Simulation summary

Calculations on ordered HgS0.8Se0.2 (R3m) with PBEsol yield a volume of 26.2 Å^3/atom.
With PET-OMat-S+D3(BJ) (machine-learned potential), we obtain for rock-salt KBr (at 2 GPa) a volume of 32.1 Å^3/atom. In the lab, KBr (Fm-3m) at ambient pressure shows a volume of 35.69 Å³/atom (diffraction).
With PBE+D3(BJ), we obtain for Hg2SeTe (P3m1) a volume of 32.8 Å^3/atom.
With PET-MAD-S 1.6 (machine-learned potential), we obtain for Ga4Al4N7Sb (Pm) a volume of 13.0 Å^3/atom.
With PBE+D3(BJ), we obtain for low quartz (SiO2) a volume of 11.9 Å^3/atom. Measurements on SiO2 (P3221) find a volume of 12.54 Å³/atom (diffraction).
With PBEsol, we obtain for ordered Mg0.2Cd0.8Ag (P4/mmm) (-2% biaxial strain in the (110) plane) a volume of 17.6 Å^3/atom.
With PBE+D3(BJ), we obtain for ordered Hf0.5Zr0.5Cl4 (P2) a volume of 27.4 Å^3/atom.
Calculations on Cu2Te (I4_1/amd) with RPBE yield a volume of 22.0 Å^3/atom.
With PBE+U, we obtain for LiMn2PbF9 (C2/c) a volume of 13.9 Å^3/atom.
Calculations on ZrTa6C7 (R-3m) (-1% uniaxial strain along [0001]) with PBEsol yield a volume of 11.1 Å^3/atom.
Calculations on Ge with Tersoff (force field) yield a volume of 22.6 Å^3/atom. When it is measured, the volume is 22.63 Å³/atom (298 K, diffraction).
Calculations on Sn4GeSi7 (Cm) with PET-OMat-S (machine-learned potential) yield a volume of 25.4 Å^3/atom.